First-principles data

r2SCAN+rVV10 run on wakefieldite (yttrium orthovanadate) finished: cohesive energy per atom = 6.78 eV atom⁻¹
PBE0 run on cesium silver bismuth chloride double perovskite finished: cell volume per atom = 32.4 A^3/atom [experimental value: volume 31.43 Å³/atom (293 K, diffraction)]
RPBE run on livingstonite HgSb4S8 (remark: it relaxed far from the starting structure) finished: ΔEf = -0.18 eV atom⁻¹
DFT (PBE) run on magnesia (MgO) finished: bulk elastic modulus = 149 GPa [experimental value: bulk modulus 167 GPa (rock-salt, extrapolated to the athermal limit)]
MS2 run on copper oxysulfate (Cu2O(SO4)) in C2/m, monoclinic finished: calculated smallest direct band-gap energy Eg,dir = 1.08 eV
r2SCAN+D3 run on potassium chromate(VI) (K2CrO4) in Pnma, orthorhombic (remark: without LO-TO splitting) finished: top zone-centre optical mode = 982 cm⁻¹
SCAN run on cubic perovskite CsCaCl3 in Pm-3m finished: cell volume per atom = 31.4 A^3/atom
SCAN run on L21 Ru2TiGe finished: ΔEf = -0.85 eV atom⁻¹
BEEF-vdW run on BaIn2O4 in P2_1/c, monoclinic finished: calculated band-gap energy = 1.28 eV [experimental value: band gap 2.8 eV (monoclinic, powder, diffuse reflectance)]
RPA run on cotunnite-type strontium hydride, at the r²SCAN equilibrium geometry finished: cohesive energy per atom = 2.71 eV atom⁻¹ [experimental value: cohesive energy 2.69 eV per atom]
revPBE run on MgCu2-type ZrZn2 finished: cell volume per atom = 17.2 A^3/atom [experimental value: volume 16.86 Å³/atom (diffraction)]
DFT (PBE) run on rock salt ytterbium arsenide finished: a = 5.806 Å [experimental value: a = 5.698 Å (NaCl type)]
MS2 run on MnB4 in P21/c finished: ΔEf = -0.23 eV atom⁻¹
DFT (PBEsol) run on CsYZnSe3 in Cmcm finished: ΔEf = -1.43 eV atom⁻¹
optB88-vdW run on CeSn3 in Pm-3m finished: modulus of elasticity in shear (isotropic) = 30.2 GPa, aggregate Young's modulus = 77.1 GPa, isotropic Poisson ratio ν = 0.277, elastic stiffness c11 = 85.2 GPa, elastic stiffness c12 = 43.8 GPa, elastic stiffness c13 = 43.8 GPa [experimental value: Young's modulus 69 GPa (nanoindentation), C11 81 GPa]
DFT (PBEsol) run on hexagonal magnesium diboride finished: a = 3.063 Å, c lattice constant = 3.499 Å [experimental value: a = 3.083, c = 3.521 Å (AlB2 type)]
DFT (r2SCAN) run on cubic iron germanide finished: cohesive energy per atom = 4.15 eV atom⁻¹
DFT (PBEsol) run on ZrAu2 in I4/mmm, tetragonal finished: spin contribution to the Zr magnetic moment = 0.00 μ_B
DFT (r2SCAN) run on rhombohedral cesium germanium trichloride finished: ΔEf = -1.53 eV atom⁻¹
DFT (r2SCAN) run on C15 NdIr2 finished: a = 7.648 Å [experimental value: a = 7.605 Å (C15 Cu2Mg type)]
DFT (PBEsol) run on GaBr3 in P21/c finished: calculated smallest direct band-gap energy Eg,dir = 3.21 eV
B3LYP run on ytterbium hexaboride (YbB6) in Pm-3m, cubic finished: net magnetization = 0.00 μB per atom
revTPSS run on B2 NiGa finished: ΔEf = -0.45 eV atom⁻¹ [experimental value: formation enthalpy -89.81 kJ/mol, or -0.4654 eV/atom (powder, 298 K, direct synthesis calorimetry)]
HSEsol run on SbSBr in Pnma finished: cell volume per atom = 26.6 A^3/atom [experimental value: volume 26.18 Å³/atom (diffraction)]
B3LYP run on Re2P in Pnma finished: elastic stiffness c33 = 462 GPa, elastic stiffness c44 = 199 GPa, elastic stiffness c66 = 179 GPa
vdW-DF2 run on Cs2PdSe8 in I4_1/acd, tetragonal finished: cell volume per atom = 37.4 A^3/atom
rVV10 run on cubic BaSnO3 in Pm-3m finished: a = 4.191 Å [experimental value: a = 4.117 Å (cubic)]
r2SCANh run on indium niobate (InNbO4) in P2/c, monoclinic finished: ΔEf = -2.52 eV atom⁻¹
PBE0 run on Rb2Zn3(SeO3)4 in P2_1/c, monoclinic finished: ΔEf = -1.27 eV atom⁻¹
revPBE+D3 run on C11b tungsten disilicide finished: a = 3.171 Å, c lattice constant = 7.759 Å [experimental value: a = 3.212, c = 7.88 Å (tetragonal)]
r2SCAN+rVV10 run on Cs2CdGe3Se8 in P2_12_12_1, orthorhombic finished: cell volume per atom = 31.0 A^3/atom [experimental value: volume 31.10 Å³/atom (293 K, diffraction)]
PBE+U run on CeMoO4Cl in Pc, monoclinic finished: net magnetization = 0.14 μB per atom